Computed values

magnesium silicon arsenide [Pna2₁] was studied in DFT (LDA), where its hole effective mass mh* harmonically averaged over directions equals 0.288 m0.
Mg6TeS5 [Pm] was studied in DFT-HSE06, where its calculated band gap equals 2.77 eV.
V₂In [I4/mmm] (under biaxial strain of -1% in the (001) plane) was studied in N12, where its density of electronic states g(E) within roughly 0.2 eV on either side of the Fermi level equals 0.710 states/eV per atom, its avg. Fermi velocity vF equals 3.474 10⁵ m/s, its energy relative to the unstrained structure equals 2.590 meV atom⁻¹ and its average in-plane stress (σxx + σyy)/2 (tensile > 0) equals -2.508 GPa.
Within DFT-PBEsol, yttrium indate [R3c] is found to have a bulk elastic modulus of 150 GPa.
Within TM, PdNi2Ga [P4/mmm] is found to have a formation enthalpy of -0.35 eV/atom.
EuIrCuZn [R3m] was studied in PBEsol+U, where its V/N equals 20.1 Å^3/atom.
Within DFT (LDA), FeRhCoSi [F-43m] (under uniaxial strain of -2% in the [001] direction) is found to have a magnetic moment per atom of 1.11 μ_B/atom.
Within DFT-PBEsol, GaBr₂I [P6₃/mmc] ((11-20) in-plane biaxial strain of -1.5%, no out-of-plane cell relaxation) (remark: doubtful) is found to have a mean high-frequency relative permittivity of 5.677 and an orientationally averaged refractive index in the long-wavelength limit of 2.383.
Within DFT-HSE06, Ir₂Ni [P-3m1] (remark: without LO-TO splitting) is found to have a highest optical phonon frequency at Γ of 262 1/cm.
AlFeB2O6 [R-3] was studied in DFT (LDA) (remark: not the ground state), where its highest spin moment of any atom equals 4.200 μB.
In₄NAs₃ [Amm2] (under biaxial strain of -0.75% in the (001) plane) was studied in DFT-PBEsol, where its V/N equals 24.4 Å^3/atom.
Ti₃ZnC [P6₃/mmc] was studied in r²SCAN+D3(BJ)-ATM, where its V/N equals 13.8 Å^3/atom.
Within vdW-DF3-opt1, NaBiHf2O6 [Imm2] (+2% uniaxial strain along [001]) is found to have an energy relative to the unstrained structure of 2.877 meV atom⁻¹ and a σ (uniaxial, tension positive) of 3.640 GPa.
Within vdW-DF, SrPtZn₂ [R3m] is found to have a density of electronic states g(E) within roughly 0.2 eV on either side of the Fermi level of 0.466 states/eV per atom, an avg. Fermi velocity vF of 6.354 10⁵ m/s, an intraband plasma frequency ωp (isotropic average) of 5.404 eV, an in-plane Drude plasma frequency of 6.159 eV, an orientationally averaged ρλ figure of merit of 13.31 10⁻¹⁶ Ω m² and an ab-plane ρ × λ of 11.03 10⁻¹⁶ Ω m².
Within PET-OMat-S (machine-learned potential), Sn3Pb6Si [R3m] (remark: without LO-TO splitting) is found to have a highest optical phonon frequency at Γ of 254 1/cm.
RbCuS [P6₃/mmc] was studied in HSE03, where its V/N equals 23.8 Å^3/atom.
Within GAM, chalcopyrite cadmium germanium diarsenide (under uniaxial strain of -3% in the [110] direction) is found to have an energy relative to the unstrained structure of 5.747 meV atom⁻¹ and a σ (uniaxial, tension positive) of -2.167 GPa.
Within r²SCAN+rVV10, Ca₃MgPSbI₂ [Pm] (keeping the Ca₃MgPAsI₂ lattice) is found to have a calculated smallest direct gap of 0.943 eV.
lanthanum oxyselenide [P-3m1] (at 1 gigapascals) was studied in DFT-PBEsol (remark: without LO-TO splitting), where its highest optical phonon frequency at Γ equals 389 1/cm.
Within AM05, dilithium peroxide [P4₂/mnm] (under uniaxial strain of -1.6% in the [100] direction) is found to have a calculated band gap of 3.02 eV. In the lab, unstrained LiO (P63/mmc) shows an optical gap of 3.0 eV (powder, 295 K, UV/Vis diffuse reflectance).
zinc-blende ZnS [F-43m] (under biaxial strain of +1% in the (110) plane) was studied in LDA+U, where its calculated smallest direct gap equals 2.765 eV. Experimentally, unstrained ZnS (sphalerite, F-43m) has a band gap of 3.6 eV (at Γ).
Be₃Zn₂Se₅ [R3m] was studied in vdW-DF2, where its CBM effective mass equals 0.19 m0.
Within SevenNet-l3i5 (machine-learned potential), ThOsH₆ [R-3m] (at 6 gigapascals) (remark: without LO-TO splitting) is found to have a highest optical phonon frequency at Γ of 2227 1/cm.
Nb₂WMoC₄ [P3m1] was studied in DFT (LDA), where its calculated band gap equals 0.00 eV.